With HSE, we obtain for BeCa2H2MgSb2 [P3m1, No. 156] (m/n superlattice, m = 2, n = 2) a mass density of 3.756 g/cm3, a mean distance to the closest neighbouring atom of 2.115 Å, a lattice parameter a of 4.328 Å, a c-axis lattice parameter of 19.57 Å, a mean nearest-neighbor distance d_NN(Be) of 1.439 Å and a mean nearest-neighbor distance d_NN(Mg) of 1.879 Å.

Calculations on Ca2GeLuN [P4/mmm, No. 123] with r²SCAN yield a mass density of 5.509 g/cm3, a mean distance to the closest neighbouring atom of 2.530 Å, a lattice parameter a of 4.718 Å, a c-axis lattice parameter of 4.629 Å and a mean nearest-neighbour (NN) distance of lutetium for a coordination number of 2 of 2.314 Å.

With GGA-PBEsol, we obtain for Fe2NiAl [F-43m] a mass density of 7.239 g/cm3, a mean distance to the closest neighbouring atom of 2.450 Å, a lattice parameter a of 5.658 Å and a mean nearest-neighbour (NN) distance of aluminum for a coordination number of 8 of 2.450 Å. As measured, Fe2NiAl (F-43m) has a = 5.778 Å (inverse Heusler, Hg2CuTi type, XRD refinement).

With HSE, we obtain for O4SnZr [Cmmm, No. 65] (m/n superlattice, m = 1, n = 1) a mass density of 6.089 g/cm3, a mean distance to the closest neighbouring atom of 2.072 Å, a lattice parameter a of 6.787 Å, a length of lattice vector b of 6.854 Å, a c-axis lattice parameter of 3.212 Å and a mean nearest-neighbour (NN) distance of tin for a coordination number of 6 of 2.073 Å.

With r²SCAN, we obtain for Ta2Mo2CoIrRh2 [Pmmm] (2 + 2 superlattice) a mass density of 14.29 g/cm3, a mean distance to the closest neighbouring atom of 2.723 Å, a lattice parameter a of 3.890 Å, a length of lattice vector b of 3.935 Å, a c-axis lattice parameter of 15.34 Å and a mean nearest-neighbour (NN) distance of iridium for a coordination number of 12 of 2.767 Å.

With r²SCAN, we obtain for Ag2AuPt [R-3m, No. 166] (m/n superlattice, m = 4, n = 4) a mass density of 15.12 g/cm3, a mean distance to the closest neighbouring atom of 2.849 Å, a lattice parameter a of 2.850 Å, a c-axis lattice parameter of 113.9 Å, a mean nearest-neighbour (NN) distance of gold for a coordination number of 12 of 2.888 Å and a mean nearest-neighbour (NN) distance of platinum for a coordination number of 12 of 2.850 Å.

Calculations on HfZrIr3Ni3 [Pmm2] (1 + 1 superlattice) with r²SCAN yield a mass density of 14.93 g/cm3, a mean distance to the closest neighbouring atom of 2.693 Å, a lattice parameter a of 3.860 Å, a length of lattice vector b of 3.879 Å, a c-axis lattice parameter of 7.593 Å and a mean nearest-neighbour (NN) distance of hafnium for a coordination number of 12 of 2.711 Å.

Calculations on CoNiAu2Cu2In2 [P-4m2] (1 + 1 superlattice) with r²SCAN (remark: not the ground state) yield a mass density of 11.97 g/cm3.

Calculations on GaGeNi4Sr2 [Pmm2, No. 25] (m/n superlattice, m = 1, n = 1) with r²SCAN yield a mass density of 5.987 g/cm3, a mean distance to the closest neighbouring atom of 2.534 Å, a lattice parameter a of 4.088 Å, a length of lattice vector b of 6.578 Å, a c-axis lattice parameter of 5.697 Å and a mean nearest-neighbour (NN) distance of germanium for a coordination number of 6 of 2.388 Å.

Calculations on Ge2Pt2SeTe [P21, No. 4] (m/n superlattice, m = 2, n = 2) with HSE yield a mass density of 10.58 g/cm3, a mean distance to the closest neighbouring atom of 2.512 Å, a lattice parameter a of 6.150 Å, a length of lattice vector b of 6.154 Å, a c-axis lattice parameter of 6.153 Å and a β (conventional cell) of 90.89 degrees.

Calculations on Co2Ir3Zn3 [Pmmn, No. 59] (m/n superlattice, m = 2, n = 2) with GGA-PBEsol (remark: doubtful) yield a mass density of 14.36 g/cm3, a mean distance to the closest neighbouring atom of 2.597 Å, a lattice parameter a of 3.741 Å, a length of lattice vector b of 7.517 Å, a c-axis lattice parameter of 7.326 Å and a mean nearest-neighbour (NN) distance of iridium for a coordination number of 12 of 2.625 Å.

Calculations on Al2CLu6O [P4/mmm, No. 123] (m/n superlattice, m = 2, n = 2) with r²SCAN yield a mass density of 9.295 g/cm3, a mean distance to the closest neighbouring atom of 2.507 Å, a lattice parameter a of 4.667 Å, a c-axis lattice parameter of 18.57 Å, a mean nearest-neighbour (NN) distance of oxygen for a coordination number of 6 of 2.322 Å and a mean nearest-neighbour (NN) distance of carbon for a coordination number of 6 of 2.337 Å.

Calculations on BaPdRuSi2 [I-4m2, No. 119] with r²SCAN yield a mass density of 6.354 g/cm3, a mean distance to the closest neighbouring atom of 2.600 Å, a lattice parameter a of 4.128 Å, a c-axis lattice parameter of 12.30 Å and a mean nearest-neighbour (NN) distance of silicon for a coordination number of 4 of 2.382 Å.

Calculations on Nb5Pd [P4/mmm, No. 123] with r²SCAN yield a mass density of 9.009 g/cm3, a mean distance to the closest neighbouring atom of 2.820 Å, a lattice parameter a of 3.311 Å, a c-axis lattice parameter of 9.598 Å and a mean nearest-neighbour (NN) distance of niobium for a coordination number of 8 of 2.835 Å.

Calculations on AuGe2La2Zn [P-6m2, No. 187] with r²SCAN yield a mass density of 7.963 g/cm3, a mean distance to the closest neighbouring atom of 2.775 Å, a lattice parameter a of 4.363 Å, a c-axis lattice parameter of 8.671 Å and a mean nearest-neighbour (NN) distance of germanium for a coordination number of 3 of 2.519 Å.

Calculations on Ba2BiCuPtSb [P-6m2, No. 187] (m/n superlattice, m = 1, n = 1) with r²SCAN yield a mass density of 7.863 g/cm3, a mean distance to the closest neighbouring atom of 2.968 Å, a lattice parameter a of 4.616 Å, a c-axis lattice parameter of 9.888 Å, a mean nearest-neighbour (NN) distance of antimony for a coordination number of 3 of 2.665 Å and a mean nearest-neighbour (NN) distance of bismuth for a coordination number of 3 of 2.665 Å.

With r²SCAN, we obtain for CoCu2RhTi2 [Amm2, No. 38] (m/n superlattice, m = 1, n = 1) a mass density of 8.117 g/cm3, a mean distance to the closest neighbouring atom of 2.535 Å, a lattice parameter a of 3.949 Å, a length of lattice vector b of 3.163 Å, a c-axis lattice parameter of 12.60 Å and a mean nearest-neighbour (NN) distance of cobalt for a coordination number of 10 of 2.616 Å.

Calculations on CoRhSiTi [Cmmm, No. 65] (m/n superlattice, m = 2, n = 2) with GGA-PBEsol yield a mass density of 7.941 g/cm3, a mean distance to the closest neighbouring atom of 2.539 Å, a lattice parameter a of 5.457 Å, a length of lattice vector b of 6.687 Å, a c-axis lattice parameter of 10.90 Å and a mean nearest-neighbour (NN) distance of rhodium for a coordination number of 12 of 2.644 Å.

With HSE06+D3, we obtain for AgAuO4P2 [Pm, No. 6] (m/n superlattice, m = 2, n = 2) a mass density of 5.743 g/cm3, a mean distance to the closest neighbouring atom of 1.694 Å, a lattice parameter a of 5.316 Å, a length of lattice vector b of 2.734 Å, a c-axis lattice parameter of 17.15 Å and a β (conventional cell) of 91.94 degrees.

With r²SCAN, we obtain for Ag3Cu3Sn2 [P21/m, No. 11] (m/n superlattice, m = 2, n = 2) a mass density of 9.418 g/cm3, a mean distance to the closest neighbouring atom of 2.676 Å, a lattice parameter a of 5.022 Å, a length of lattice vector b of 5.865 Å, a c-axis lattice parameter of 8.998 Å and a β (conventional cell) of 90.16 degrees.

Calculations on AlGaSe3 [Pmm2, No. 25] (m/n superlattice, m = 2, n = 2) with HSE yield a mass density of 4.333 g/cm3, a mean distance to the closest neighbouring atom of 2.373 Å, a lattice parameter a of 3.859 Å, a length of lattice vector b of 11.69 Å, a c-axis lattice parameter of 11.33 Å and a mean nearest-neighbour (NN) distance of gallium for a coordination number of 4 of 2.429 Å.

With HSE, we obtain for CdHg2S4Zn [Cm, No. 8] (m/n superlattice, m = 1, n = 1) a mass density of 6.049 g/cm3, a mean distance to the closest neighbouring atom of 2.454 Å, a lattice parameter a of 13.60 Å, a length of lattice vector b of 4.082 Å, a c-axis lattice parameter of 7.096 Å and a β (conventional cell) of 99.78 degrees.

Calculations on Co2NbPt2Ru2Ta [Pmmm, No. 47] (m/n superlattice, m = 1, n = 1) with r²SCAN yield a mass density of 14.63 g/cm3, a mean distance to the closest neighbouring atom of 2.657 Å, a lattice parameter a of 3.745 Å, a length of lattice vector b of 3.771 Å, a c-axis lattice parameter of 7.908 Å and a mean nearest-neighbour (NN) distance of niobium for a coordination number of 12 of 2.705 Å.

Calculations on AgBaBiPdSb [P4/nmm, No. 129] (m/n superlattice, m = 1, n = 1) with r²SCAN yield a mass density of 8.479 g/cm3, a mean distance to the closest neighbouring atom of 2.935 Å, a lattice parameter a of 4.859 Å, a c-axis lattice parameter of 11.32 Å, a mean nearest-neighbour (NN) distance of antimony for a coordination number of 4 of 2.828 Å and a mean nearest-neighbour (NN) distance of bismuth for a coordination number of 4 of 2.828 Å.

With r²SCAN, we obtain for Ag4BaPd2Sr [Amm2, No. 38] (m/n superlattice, m = 1, n = 1) a mass density of 7.738 g/cm3, a mean distance to the closest neighbouring atom of 2.826 Å, a lattice parameter a of 7.748 Å, a length of lattice vector b of 4.539 Å, a c-axis lattice parameter of 10.61 Å and a mean nearest-neighbour (NN) distance of barium for a coordination number of 13 of 3.404 Å.

With HSE06+D3, we obtain for Pt2S3Se3Ti [R3, No. 146] (m/n superlattice, m = 1, n = 1) a mass density of 6.823 g/cm3, a mean distance to the closest neighbouring atom of 2.418 Å, a lattice parameter a of 6.116 Å, a c-axis lattice parameter of 17.38 Å, a mean nearest-neighbour (NN) distance of selenium for a coordination number of 3 of 2.517 Å and a mean nearest-neighbour (NN) distance of sulfur for a coordination number of 3 of 2.397 Å.

Calculations on MoV4 [I4/m, No. 87] with r²SCAN yield a mass density of 7.237 g/cm3, a mean distance to the closest neighbouring atom of 2.601 Å, a lattice parameter a of 6.745 Å, a c-axis lattice parameter of 3.023 Å and a mean nearest-neighbour (NN) distance of molybdenum for a coordination number of 8 of 2.602 Å.

Calculations on NbTaTl2Zn4 [P4/mmm, No. 123] (m/n superlattice, m = 2, n = 2) with r²SCAN yield a mass density of 11.47 g/cm3, a mean distance to the closest neighbouring atom of 2.875 Å, a lattice parameter a of 4.122 Å, a c-axis lattice parameter of 16.09 Å, a mean nearest-neighbour (NN) distance of niobium for a coordination number of 12 of 2.894 Å and a mean nearest-neighbour (NN) distance of tantalum for a coordination number of 12 of 2.888 Å.

With GGA-PBEsol, we obtain for Mg4ZnSiAl4 [Pmma] (2 + 2 superlattice) a mass density of 2.759 g/cm3, a mean distance to the closest neighbouring atom of 2.774 Å, a mean nearest-neighbour (NN) distance of zinc for a coordination number of 12 of 2.965 Å and a mean nearest-neighbour (NN) distance of silicon for a coordination number of 12 of 2.961 Å.

With r²SCAN, we obtain for HfMn2AsP [P4/mmm] (1 + 1 superlattice) a mass density of 9.514 g/cm3, a mean distance to the closest neighbouring atom of 2.363 Å, a lattice parameter a of 3.890 Å, a c-axis lattice parameter of 9.097 Å, a mean nearest-neighbour (NN) distance of phosphorus for a coordination number of 5 of 2.212 Å and a mean nearest-neighbour (NN) distance of arsenic for a coordination number of 5 of 2.304 Å.

With r²SCAN, we obtain for AlCr4InMn6 [P4/mmm, No. 123] (m/n superlattice, m = 1, n = 1) a mass density of 7.996 g/cm3, a mean distance to the closest neighbouring atom of 2.417 Å, a lattice parameter a of 2.823 Å, a c-axis lattice parameter of 17.71 Å, a mean nearest-neighbour (NN) distance of aluminum for a coordination number of 14 of 2.656 Å and a mean nearest-neighbour (NN) distance of indium for a coordination number of 14 of 2.859 Å.

Calculations on O2PbSn [Pm, No. 6] (m/n superlattice, m = 3, n = 3) with r2SCAN+rVV10 yield a mass density of 7.964 g/cm3, a mean distance to the closest neighbouring atom of 2.172 Å, a lattice parameter a of 3.652 Å, a length of lattice vector b of 3.424 Å, a c-axis lattice parameter of 17.91 Å and a β (conventional cell) of 90.41 degrees.